At the LDA level, Rh shows a density of states at the Fermi level of 1.226 states/eV per atom, a mean Fermi velocity of 6.417 10⁵ m/s, a shear modulus (Hill average) of 183.8 GPa, a Young's modulus (Hill average) of 462.5 GPa, an elastic constant C11 of 503.1 GPa and an elastic constant C12 of 227.1 GPa. In experiments on Rh (Fm-3m), the shear modulus is 150 GPa (fcc), the Young's modulus is 379 GPa (fcc, 293 K), the C11 is 412.6 GPa (single crystal, 300 K) and the C12 is 194 GPa (single crystal).

At the LDA level, MoTaTe₄ [No. 187] shows a density of states at the Fermi level of 0.663 states/eV per atom.

According to PBE+D3(BJ), ordered TiSeS₀.₅Te₀.₅ [No. 156] (external pressure of 8 GPa) has a density of states at the Fermi level of 0.787 states/eV per atom.

At the GFN1-xTB (tight binding) level, Si₂GeC [No. 186] shows a density of states at the Fermi level of 0.054 states/eV per atom.

At the PBEsol level, TiNbGeSi₃ [No. 5] shows a density of states at the Fermi level of 0.256 states/eV per atom.

According to PBE+U, Pb₂BiVO₆ [No. 123] (remark: not the ground state) has a density of states at the Fermi level of 0.052 states/eV per atom, a spin polarisation near the Fermi level of 4.72 % and a largest spin moment on one atom of 1.017 μB.

At the PBE level, MgCuSe₂ [No. 156] ([112̄0], [0001] shear strain component = +4.5%) shows a density of states at the Fermi level of 0.610 states/eV per atom, a mean Fermi velocity of 3.204 10⁵ m/s, an energy relative to the unstrained cell of 1.105 meV/atom and a shear stress of 0.333 GPa.

At the optB86b-vdW+U level, EuPtAlGe2 [Imm2] shows a density of states at the Fermi level of 0.332 states/eV per atom, a spin polarisation near the Fermi level of 1.36 % and a largest spin moment on one atom of 6.708 μB.

At the vdW-DF-cx level, MnWCoNi [No. 69] ((001) in-plane biaxial strain of +1.5%) shows a density of states at the Fermi level of 1.284 states/eV per atom.

At the WC level, InGaNAs [No. 156] (uniaxial strain ε = +3.6% along [11̄00]) shows a density of states at the Fermi level of 0.356 states/eV per atom.

At the PW91 level, Ti₆BSi₂ [No. 189] ([11̄00], [0001] shear strain component = +4.5%) shows a density of states at the Fermi level of 0.622 states/eV per atom.

At the PBE level, ordered FeGe₀.₂₅Si₀.₇₅ [No. 146] ((0001) in-plane biaxial strain of +1%) shows a density of states at the Fermi level of 0.874 states/eV per atom, a spin polarisation near the Fermi level of -58.68 %, a largest spin moment on one atom of 1.066 μB, an energy relative to the unstrained cell of 2.439 meV/atom and a mean in-plane stress, positive in tension of 3.612 GPa.

According to r2SCAN+D3(BJ), W2NbC3 [P-3m1] (on the lattice of Ta2NbC3) has a density of states at the Fermi level of 0.433 states/eV per atom.

According to PBE, LaTiY₂O₆ [No. 156] (cell parameters taken from LaLuY₂O₆) has a density of states at the Fermi level of 0.286 states/eV per atom, a spin polarisation near the Fermi level of 100 % and a largest spin moment on one atom of 0.882 μB.

At the PBEsol level, FeB-type HfSi [No. 62] shows a density of states at the Fermi level of 0.198 states/eV per atom.

At the r2SCAN level, Ge2InGaTe5 [P3m1] (at 1 GPa) shows a density of states at the Fermi level of 0.320 states/eV per atom.

According to LDA, TiV [No. 65] (cell parameters taken from TiNb) has a density of states at the Fermi level of 2.344 states/eV per atom, a mean Fermi velocity of 2.662 10⁵ m/s and a largest spin moment on one atom of 0.000 μB.

At the PBEsol level, Au [Im-3m] shows a density of states at the Fermi level of 0.286 states/eV per atom, a mean Fermi velocity of 14.03 10⁵ m/s, an elastic constant C11 of 165.1 GPa, an elastic constant C12 of 175.1 GPa and an elastic constant C44 of 70.59 GPa.

According to PBE, W₃Ru₃AlSi₂ [No. 189] has a density of states at the Fermi level of 0.700 states/eV per atom.

According to PBE, FeRu3Zn2Ge2 [I4mm] has a density of states at the Fermi level of 0.836 states/eV per atom, a spin polarisation near the Fermi level of -58.96 % and a largest spin moment on one atom of 2.145 μB.

According to PBE+rVV10L, MoN [No. 194] has a density of states at the Fermi level of 0.374 states/eV per atom.

At the rev-vdW-DF2+U level, Pr₂CoTiO₆ [No. 225] shows a density of states at the Fermi level of 1.489 states/eV per atom, a spin polarisation near the Fermi level of 93.14 % and a largest spin moment on one atom of 2.284 μB.

According to WC, CuO [No. 225] (external pressure of 8 GPa) has a density of states at the Fermi level of 0.682 states/eV per atom and a mean Fermi velocity of 4.894 10⁵ m/s.

At the LDA level, Co [Fm-3m] shows a density of states at the Fermi level of 1.140 states/eV per atom, a mean Fermi velocity of 3.868 10⁵ m/s, a spin polarisation near the Fermi level of -73.56 %, a shear modulus (Hill average) of 128.2 GPa, a Young's modulus (Hill average) of 330.8 GPa and an elastic constant C11 of 364.1 GPa. When it is measured, the Young's modulus is 199.7 GPa (β (fcc), 298 K) and the C11 is 225 GPa (298 K). When Co (P63/mmc) is measured, the shear modulus is 76.532 GPa.

According to r2SCAN, AlNbMo₂ [No. 225] has a density of states at the Fermi level of 0.816 states/eV per atom and a mean Fermi velocity of 4.448 10⁵ m/s.

At the PBEsol level, TlBPAs [No. 160] (cell parameters taken from InBPAs) shows a density of states at the Fermi level of 0.121 states/eV per atom.

At the SCAN level, Ru₃PtRh₂ [No. 156] ((0001) in-plane biaxial strain of -3%) shows a density of states at the Fermi level of 1.088 states/eV per atom.

According to PBEsol, TaMoC₂ [No. 187] (external pressure of 3 GPa) has a density of states at the Fermi level of 0.368 states/eV per atom and a mean Fermi velocity of 4.729 10⁵ m/s.

At the LDA level, HfSiTe [No. 129] (remark: doubtful) shows a density of states at the Fermi level of 0.109 states/eV per atom.

According to PW91, ordered PtGe₀.₅Si₀.₅ [No. 31] ((010) in-plane biaxial strain of -1%) has a density of states at the Fermi level of 0.229 states/eV per atom.

At the GFN1-xTB (tight binding) level, Si₄Ge₃C [No. 215] (uniaxial strain ε = -1.5% along [111]) shows a density of states at the Fermi level of 0.103 states/eV per atom, an energy relative to the unstrained cell of 2.048 meV/atom and a uniaxial stress, positive in tension of -2.205 GPa.

At the PBE level, WSiC₂ [No. 115] shows a density of states at the Fermi level of 0.718 states/eV per atom and a mean Fermi velocity of 3.961 10⁵ m/s.